Task: estimate the LDA result for Ruddlesden–Popper Li2SrTa2O7 (space group I4/mmm, tetragonal).
Answer: calculated minimum direct band gap 2.477 eV
In the lab, Li2SrTa2O7 (Cmcm) shows an optical gap of 3.9 eV (roughly, at an unstated temperature, by diffuse reflectance, on a powder).

Task: estimate the GW (G₀W₀@PBE) result for ordered Sc0.5In0.5N (space group R-3m, rhombohedral) (ε_[1-100] = +2.4%, uniaxial).
Answer: calculated minimum direct band gap 2.801 eV

Q: What does PBE0@PBE give for In3Ga2AlP6 (space group Cm, monoclinic) (ε_[100] = +2%, uniaxial)?
A: The calculated minimum direct band gap is 2.199 eV.

Task: estimate the PBE result for La2TaAsO8 (space group Cm) (-3% biaxial strain in the (001) plane, other dimensions held).
Answer: calculated minimum direct band gap 2.761 eV

Q: What does HSE06 give for Al3As2Sb (space group Imm2) (+2.4% uniaxial strain along [100])?
A: The calculated minimum direct band gap is 1.859 eV.

Q: What does GW (G₀W₀@PBE) give for trirubidium antimonide (Rb3Sb) (space group Fm-3m, cubic) (at 2 gigapascals)?
A: The calculated minimum direct band gap is 2.547 eV.
In experiments on Rb3Sb (cubic, Li3Bi type, Fm-3m), the band gap is 1.0 eV (p-type).

Q: What does GW (G₀W₀@PBE) give for ordered Ge0.5Si0.5O2 (space group Cmmm, orthorhombic) (uniaxial ε_[100] = +2.4%, ε⊥ = 0)?
A: The calculated minimum direct band gap is 4.754 eV.

Q: What does LDA give for zinc thioindate (ZnIn2S4) (space group P63mc, hexagonal) (ε_[1-100] = -1%, uniaxial) (remark: doubtful: the gap is so narrow that the bands may be crossed or inverted)?
A: The calculated minimum direct band gap is 0.145 eV.
When unstrained ZnIn2S4 (hexagonal, P63mc) is measured, the band gap is 2.4 eV (powder, UV-vis diffuse reflectance).

Task: estimate the PBE result for Ba2ZrPbO6 (space group P4/mmm, tetragonal).
Answer: calculated minimum direct band gap 0.545 eV

Q: What does r2SCAN give for tetragonal BaTiO3 (space group P4mm) (+0.8% uniaxial strain along [001])?
A: The calculated minimum direct band gap is 2.901 eV.
Experimentally, unstrained BaTiO3 (tetragonal, P4mm) has a smallest direct gap of 3.13 eV (single crystal, 298 K, from k^2 extrapolation, optical absorption edge).

Q: What does PBE+D3(BJ) give for ordered InSe0.75S0.25 (space group P3m1, trigonal)?
A: The calculated minimum direct band gap is 0.492 eV.

Q: What does HSE06@PBE give for BaPbZr2O6 (space group Cm, monoclinic)?
A: The calculated minimum direct band gap is 5.114 eV.